When YIn<sub>2</sub>N<sub>3</sub> (C2/c, monoclinic) (biaxial ε<sub>∥</sub> = -4.5%, (001) plane) is calculated with GGA-PBEsol, the volume is 12.3 Å³ per atom.
We ran PET-OMAD-S (machine-learned potential) on Hf2AgCd (P4mm) (+1.5% biaxial strain in the (001) plane) and found that its volume is 20.0 Å³ per atom.
When Zn2NiO3 (P-3m1) (-3% biaxial strain in the (0001) plane) is calculated with r2SCAN+rVV10, the volume is 9.1 Å³ per atom.
When TiN (titanium nitride) is calculated with GFN1-xTB (tight binding), the volume is 9.2 Å³ per atom. Measurements on TiN (Fm-3m) find a volume of 9.51 Å³/atom (diffraction).
We ran PET-OMAD-S (machine-learned potential) on Ba<sub>2</sub>SrSi<sub>6</sub> (P-3m1, trigonal) (biaxial ε<sub>∥</sub> = -0.75%, (10-10) plane) and found that its volume is 23.7 Å³ per atom.
When MgSnO<sub>2</sub> (P2<sub>1</sub>/m, monoclinic) (+1% uniaxial strain parallel to [010]) is calculated with GGA-PBEsol, the volume is 16.0 Å³ per atom.
We ran MACE-MPA-0 (machine-learned potential) on KRbSn<sub>2</sub>O<sub>3</sub> (R-3m, rhombohedral) and found that its volume is 24.5 Å³ per atom.
We ran GGA-PBE on Pb<sub>3</sub>S<sub>2</sub>Se (P-3m1, trigonal) and found that its volume is 28.5 Å³ per atom.
When ordered In<sub>0.5</sub>Ga<sub>0.5</sub>AlSe<sub>3</sub> (R3, rhombohedral) (+2% uniaxial strain parallel to [11-20]) is calculated with GGA-PBE, the volume is 22.8 Å³ per atom.
We ran rigid-ion Morse (force field) on ordered BaZr<sub>0.5</sub>Ti<sub>0.5</sub>O<sub>3</sub> (P4/mmm, tetragonal) (+2% uniaxial strain parallel to [110]) and found that its volume is 13.9 Å³ per atom.
When δ-NbNi<sub>3</sub> (biaxial ε<sub>∥</sub> = +2.4%, (010) plane) is calculated with r²SCAN, the volume is 12.4 Å³ per atom. In experiments on unstrained NbNi3 (Pmmn), the volume is 12.32 Å³/atom (diffraction).
We ran PET-MAD-S 1.6+D3(BJ) (machine-learned potential) on CdHg4Te5 (R3m) and found that its volume is 34.8 Å³ per atom.
When GaBNP (P-6m2, hexagonal) (external pressure of 1 GPa) is calculated with PBE+D3(BJ), the volume is 14.9 Å³ per atom.
When ordered PtSi<sub>0.75</sub>Ge<sub>0.25</sub> (Pm, monoclinic) is calculated with GGA-PBE, the volume is 15.8 Å³ per atom.
When 3R-niobium disulfide (R3m, rhombohedral) is calculated with PBE+D3(BJ), the volume is 18.5 Å³ per atom.
We ran rev-vdW-DF2 on 2H-WS2 (P63/mmc) (at 1 GPa) and found that its volume is 17.6 Å³ per atom. Experimentally, WS2 (P63/mmc) at ambient pressure has a volume of 17.68 Å³/atom (diffraction).
When Sr<sub>2</sub>TiSnO<sub>6</sub> (I4/m, tetragonal) (+2% uniaxial strain parallel to [001]) is calculated with GGA-PBE, the volume is 13.1 Å³ per atom.
When NiCu<sub>5</sub> (C2/m, monoclinic) is calculated with vdW-DF, the volume is 12.4 Å³ per atom.
We ran PET-OMat-S (machine-learned potential) on Zn2SeTe (R3m) and found that its volume is 26.6 Å³ per atom.
We ran PET-OMat-S (machine-learned potential) on LiSb<sub>2</sub> (Cmcm, orthorhombic) (biaxial ε<sub>∥</sub> = -0.75%, (100) plane) and found that its volume is 24.5 Å³ per atom.
We ran optB88-vdW on BaPbTi<sub>2</sub>O<sub>6</sub> (P4/mmm, tetragonal) and found that its volume is 12.7 Å³ per atom.
When B2 TiRu (Pm-3m, cubic) (biaxial ε<sub>∥</sub> = -0.8%, (110) plane) is calculated with GGA-PBE, the volume is 14.5 Å³ per atom. Experiment gives unstrained TiRu (Pm-3m) a volume of 14.42 Å³/atom (diffraction).
When WGePbO<sub>6</sub> (P2, monoclinic) (external pressure of 2 GPa) is calculated with GGA-PBEsol, the volume is 17.3 Å³ per atom.
When SnGe<sub>3</sub>Si<sub>8</sub> (P3m1, trigonal) (+1% uniaxial strain parallel to [0001]) is calculated with GFN1-xTB (tight binding), the volume is 23.4 Å³ per atom.